First-principles data

Within PBEsol, CaMn2P2 (space group I4/mmm) (+1% biaxial strain in the (001) plane) is found to have a N(E) within ~0.2 eV of E_F of 0.746 states/eV per atom, a spin polarization near E_F of -37.92 %, a maximum atom-resolved spin moment of 0.971 μ_B, a MAE (positive for easy axis) of 0.040 meV/atom, a MAE density (easy axis if positive) of 0.440 MJ/m³ and an orbital contribution to the magnetic moment of the most magnetic element of 0.010 μ_B. Experimentally, unstrained CaMn2P2 (P-3m1) has an ordered moment of 4.2 μB (single crystal, for Mn, 6 K, single-crystal neutron diffraction). ZnNiCoO4 (space group Imma) (at 10 GPa) was studied in PBEsol, where its lattice parameter a equals 5.580 Å, its unit-cell parameter b equals 5.611 Å, its c equals 8.143 Å, its crystallographic density D_x equals 6.435 g cm⁻³, its average nearest-neighbor distance ⟨d_NN⟩ equals 1.877 Å and its shortest center-to-vertex distance in the Ni coordination polyhedron equals 1.892 Å. Ru2MgP (space group Cmcm) was studied in LDA, where its N(E) within ~0.2 eV of E_F equals 0.590 states/eV per atom. Within PET-MAD-S 1.6+D3(BJ) (machine-learned potential), C6Al2Cl10N2S4 (space group P-1) is found to have a formation enthalpy of -0.66 eV atom⁻¹. Within PBEsol, PbTi4N2 (space group Cmcm) (on the lattice of Ti4GeN2) is found to have a N(E) within ~0.4 eV of E_F of 0.461 states/eV per atom. Within PBEsol, lead metastannate (PbSnO3) (space group R-3c) (at 6 GPa) is found to have a cell volume per atom of 13.0 A^3/atom. Experimentally, PbSnO3 (Fd-3m) at ambient pressure has a volume of 15.39 Å³/atom (diffraction). Within r2SCAN, FeRh2Nb (space group P4/mmm) is found to have a N(E) within ~0.2 eV of E_F of 0.754 states/eV per atom, an average electron speed at the Fermi level of 3.240 10⁵ m/s, a spin polarization near E_F of -57.66 %, a maximum atom-resolved spin moment of 3.218 μ_B and an orbital contribution to the magnetic moment of the most magnetic element of 0.058 μ_B. Within MACE-MPA-0 (machine-learned potential), Ca4AgSnN2 (space group Amm2) is found to have a formation enthalpy of -0.73 eV atom⁻¹.